Calculated properties

Task: estimate the AM05 result for Pd2NiPtSi2 [Pmm2] (superlattice with 3/3 periodicity).
Answer: computed band gap 0.0 eV

Q: What does HSE12s give for zirconium(IV) selenide [R-3m]?
A: The computed band gap is 1.0 eV.
Experimentally, ZrSe2 (P-3m1) has a band gap of 1.18 eV.

Q: What does LDA give for SrCaNb2O6 [P4/mmm] (1 + 1 superlattice)?
A: The computed band gap is 0.0 eV.

Task: estimate the HSE06 result for Ti2Cu5Ni5 [Pmmm] (1 + 1 superlattice).
Answer: computed band gap 0.0 eV

Q: What does M11 give for ordered AlGaSe1.5S0.5Te [Cm] (superlattice with 1/1 periodicity)?
A: The computed band gap is 6.9 eV.

Task: estimate the PBEsol result for BaLa2Fe [R3m].
Answer: computed band gap 0.0 eV

Q: What does LDA give for Ti4GeC2P [P-6m2]?
A: The computed band gap is 0.0 eV.

Q: What does HSE06 give for Li2GeTe3 [Imm2]?
A: The computed band gap is 0.6 eV.

Task: estimate the HSE06 result for CuScS2 [I-42d].
Answer: computed band gap 2.3 eV
Experimentally, CuScS2 (P3m1) has a band gap of 2.05 eV (powder, diffuse reflection spectroscopy).

Q: What does r2SCAN give for ZnIn2GeAs4 [I-42m]?
A: The computed band gap is 0.2 eV.

Task: estimate the rev-vdW-DF2 result for a sheet of HfSSe (two layers, turned 180°, Se over Hf).
Answer: computed band gap 0.8 eV

Q: What does HSE12s give for YSiGe [I-4m2] (superlattice with 1/1 periodicity)?
A: The computed band gap is 0.0 eV.

Q: What does HSE06 give for GeC [Cmmm]?
A: The computed band gap is 0.9 eV.

Task: estimate the WC result for Cs3CuAgI [Pmma] (2 + 2 superlattice).
Answer: computed band gap 0.0 eV

Q: What does HSE03 give for a two-dimensional crystal of InSb2Se (two monolayers in the same orientation, antimony above antimony)?
A: The computed band gap is 0.0 eV.

Q: What does MS-PBEl give for NbPtGe [Pnma]?
A: The computed band gap is 0.0 eV.
Measurements on it find a band gap of 0 eV (metallic, no gap).

Task: estimate the r²SCAN+D3(BJ) result for K2CAs2 [C2/m].
Answer: computed band gap 1.6 eV

Q: What does PBEsol+DMFT give for CoSi [Pnma]?
A: The computed band gap is 0.0 eV.

Task: estimate the PBEsol+SOC result for ordered K0.5Na0.5CuSe [P-3m1] (remark: doubtful: the gap is so narrow that the bands may be crossed or inverted).
Answer: computed band gap 0.1 eV

Task: estimate the HSE06 result for ordered Cs0.5Rb0.5CN [Pm] (superlattice with 1/1 periodicity).
Answer: computed band gap 6.3 eV

Q: What does HSE06 give for CuHg2GaSe2S2 [Cm] (superlattice with 2/2 periodicity)?
A: The computed band gap is 0.7 eV.

Task: estimate the HSE06 result for CaMgLa2Ga8 [P-4m2] (1 + 1 superlattice).
Answer: computed band gap 0.0 eV

Q: What does optPBE-vdW give for TaNbCo [P4/mbm] (1 + 1 superlattice)?
A: The computed band gap is 0.0 eV.

Q: What does r²SCAN+SOC give for BaCa2Zn2CdIn [R3m] (superlattice with 1/1 periodicity)?
A: The computed band gap is 0.0 eV.